Q: What does rVV10 give for rhombohedral GeIn<sub>2</sub>Te<sub>4</sub> [R-3m]?
A: The volume per atom is 31.4 Å³ per atom.

Task: estimate the optPBE-vdW result for Ta3Pd [Pm-3n].
Answer: enthalpy of formation -0.14 eV/atom

Task: estimate the DFT-r2SCAN result for SnSi5 [I-4m2].
Answer: m<sub>e</sub>* 0.28 m0

Q: What does DFT-r2SCAN give for rhombohedral MgZn<sub>4</sub>Se<sub>2</sub>Te<sub>3</sub> [R3m] (ε_[1-100] = -1%, uniaxial)?
A: The calculated E<sub>g</sub> is 1.11 eV.

As measured, unstrained AgGaO2 (3-layer polytype, R-3m) has a band gap of 2.5 eV (powder, diffuse reflectance).
Q: What does DFT-r2SCAN give for α-AgGaO2 [R-3m] (+4.5% shear strain between [1-100] and [11-20])?
A: The calculated E<sub>g</sub> is 1.01 eV.

Task: estimate the DFT-r2SCAN result for cubic PtAg<sub>3</sub> [Pm-3m].
Answer: volume per atom 16.6 Å³ per atom

Task: estimate the PET-OMat-S (machine-learned potential) result for orthorhombic GaAl<sub>2</sub>As<sub>3</sub> [C222<sub>1</sub>].
Answer: lowest zone-centre optic mode frequency (negative when imaginary) 75.17 cm-1, average lattice thermal conductivity at 300 K 31.23 W/m·K and average lattice thermal conductivity of the isotopically pure crystal at 300 K 31.56 W/m·K

Task: estimate the DFT-PBEsol result for trigonal In<sub>4</sub>Ga<sub>2</sub>Sb<sub>3</sub>As<sub>3</sub> [P3m1] (remark: without LO-TO splitting).
Answer: highest-frequency Γ mode without LO–TO splitting 219 cm-1

Experiment gives unstrained Si (4-layer polytype, P63/mmc) a highest zone-centre phonon of 516 cm⁻¹ (powder, Raman at room temperature).
Task: estimate the EDIP (force field) result for hexagonal diamond Si [P63/mmc] (-1.5% biaxial strain in the (0001) plane) (remark: without LO-TO splitting).
Answer: highest-frequency Γ mode without LO–TO splitting 633 cm-1

Q: What does PET-OMAD-S (machine-learned potential) give for ZnZrTa [Cmme] (remark: without LO-TO splitting)?
A: The highest-frequency Γ mode without LO–TO splitting is 207 cm-1.

Task: estimate the PBEsol+D3(BJ) result for rhombohedral TlKF<sub>2</sub> [R-3m].
Answer: stiffness matrix element C13 35.12 GPa, stiffness matrix element C33 62.78 GPa, stiffness matrix element C44 25.13 GPa, Poisson's ratio from the Hill-averaged bulk and shear moduli 0.314, longitudinal wave speed c<sub>L</sub> in a polycrystal 3.226 km s⁻¹ and transverse acoustic velocity v<sub>T</sub> in polycrystalline form 1.679 km s⁻¹

Task: estimate the TASK result for monoclinic Cu<sub>2</sub>Al<sub>2</sub>SeTe<sub>3</sub> [C2].
Answer: calculated E<sub>g</sub> 2.09 eV

Q: What does rMS-RPBEl give for trigonal Y<sub>3</sub>ScC<sub>2</sub>Se<sub>2</sub> [P3m1]?
A: The N(E) within ~0.2 eV of E<sub>F</sub> is 0.034 states/eV per atom.

Q: What does DD-r²SCANH+SOC give for trigonal RbHgInF<sub>6</sub> [P312]?
A: The calculated E<sub>g</sub> is 8.33 eV.

Task: estimate the MACE-MPA-0 (machine-learned potential) result for cubic gallium tantalate [F-43m].
Answer: lowest zone-centre optic mode frequency (negative when imaginary) 18.33 cm-1

Task: estimate the DFT-PBEsol result for tetragonal Sc<sub>2</sub>MnAuC [P4/mmm] (remark: not the ground state).
Answer: stiffness matrix element C33 192.3 GPa, stiffness matrix element C44 59.73 GPa, Poisson's ratio from the Hill-averaged bulk and shear moduli 0.068, longitudinal wave speed c<sub>L</sub> in a polycrystal 4.598 km s⁻¹, transverse acoustic velocity v<sub>T</sub> in polycrystalline form 3.130 km s⁻¹ and Debye temperature from elastic constants 410.6 K

Task: estimate the DFT-PBEsol result for tetragonal NaLiSe [P4/nmm].
Answer: bulk elastic modulus 32 GPa

Q: What does DFT-PBEsol give for orthorhombic lanthanum tungsten nitride [Pmc2<sub>1</sub>] (cell parameters taken from YWN<sub>3</sub>)?
A: The static dielectric constant is 31.7.

Task: estimate the DFT-r2SCAN result for monoclinic NaLi<sub>3</sub>Cl<sub>2</sub>I<sub>2</sub> [C2] (remark: doubtful).
Answer: directionally averaged hole effective mass (harmonic mean) 4.844 m0

Task: estimate the r²SCAN+rVV10 result for rhombohedral BiSbAs<sub>2</sub> [R3m] (ε_[1-100] = +1%, uniaxial).
Answer: volume per atom 28.3 Å³ per atom

Q: What does SevenNet-l3i5 (machine-learned potential) give for orthorhombic Ir<sub>6</sub>Zn<sub>3</sub>Al<sub>2</sub>Ga [Immm]?
A: The bulk elastic modulus is 206 GPa.

Q: What does DFT-r2SCAN give for orthorhombic Al<sub>3</sub>NPAs [Imm2] (ε_[010] = +1%, uniaxial)?
A: The strain-induced change in total energy is 0.808 meV atom⁻¹ and the tension-positive uniaxial stress is 1.528 GPa.

Task: estimate the DFT-r2SCAN result for ZrNbBi [I4/mmm].
Answer: lowest zone-centre optic mode frequency (negative when imaginary) 69.61 cm-1

Task: estimate the DFT-HSE06 result for Cu4Zr2Se3S3 [Cm] (-4.5% biaxial strain in the (001) plane, other dimensions held).
Answer: calculated lowest direct bandgap 1.116 eV